Simulation summary

| crystal | space group | method | calculated E_g (direct) [eV] | observed |
|---|---|---|---|---|
| Sr2YTaO6 | Fm-3m | hybrid DFT (HSE06) | 5.05 | Sr2YTaO6 (P21/c): optical gap 4.7 eV (at room temperature, from the onset of optical absorption) |
| Mg₃MoO₆ | R3̄, no. 148 | DFT (r2SCAN) | 2.92 | - |
| Cs₂TeO₄ | Pnma, no. 62 | r2SCAN+rVV10 | 3.75 | - |
| Cd₃SeS₂ | Cc, no. 9 | hybrid DFT (HSE06) | 1.85 | - |